DFT results

With GGA-PBEsol, we obtain for the silver platinum boride AgPtB (space group P3̄m1, No. 164) (-3% uniaxial strain along [11-20], other dimensions held) (remark: doubtful: the cells may differ in a second way, such as a distortion that only some of them made, so their differences needn't come from the stated change) a near-Fermi-level density of states (DOS, window half-width ≈ 0.4 eV) of 0.367 states/eV per atom.
With PBEsol+SOC, we obtain for Heusler MnCo₂Sn a net magnetization of 1.25 μB/atom. When it is measured, the saturation moment per atom is 1.27 μB.
Calculations on the thallium indium fluoride TlInF₆ (space group R3̄, No. 148) (on the lattice of TlGaF6) with WC yield an electron band mass of 0.48 m₀.
Calculations on C₈H₂₀AsLiO₄ (space group C2/c, No. 15) (at 12 GPa) with PBEsol+D3(BJ) yield a highest spin magnetic moment among all atomic sites of 0.719 μ_B.
Calculations on ordered Nb₂Al₀.₅Ga₀.₅ (space group Cmmm, No. 65) with PET-OMat-S (machine-learned potential) yield a Hill shear modulus of 62.68 GPa, a Young's modulus E in the Hill approximation of 165.1 GPa, a νH of 0.317, a polycrystalline longitudinal sound velocity of 5.626 km/s, a polycrystalline shear wave velocity of 2.912 km/s and an elastic-constant Debye temperature TD of 373.6 K.
With GGA-PBEsol, we obtain for the lead titanium oxide PbTi₃O₇ (space group P2₁/m, No. 11) (-1.5% uniaxial strain along [010]) an average volume per atom of 12.0 Å³ per atom.
Calculations on MgLa₂SiSe₆ (space group R3̄, No. 148) with r2SCANh yield a computed lowest direct band-gap energy E_dir of 1.364 eV.
With MACE-MPA-0 (machine-learned potential), we obtain for Cs2MoBr5I (space group I4mm) (-0.75% biaxial strain in the (001) plane) an elastic strain energy of 0.224 meV/atom and a mean in-plane normal stress in the tension-positive convention of -0.128 GPa.
With MACE-MPA-0 (machine-learned potential), we obtain for the Fe-Pt-Pd-Ni compound Fe₅PtPdNi (space group Immm, No. 71) a formation energy per atom of -0.04 eV/atom.
Calculations on ZnWO4 (space group I41/a) with GGA-PBEsol yield an average volume per atom of 10.9 Å³ per atom. Experiment gives ZnWO4 (P2/c) a volume of 11.03 Å³/atom (diffraction).
With HSE06+D3(BJ), we obtain for Ti₂WS₄Se₂ (space group Cm, No. 8) a computed band gap of 0.00 eV.
Calculations on the zirconium tantalum carbide Zr₂Ta₂C₃ (space group C2/m, No. 12) (at 4.5 GPa) with OFR2 yield a near-Fermi-level density of states (DOS, window half-width ≈ 0.2 eV) of 0.289 states/eV per atom.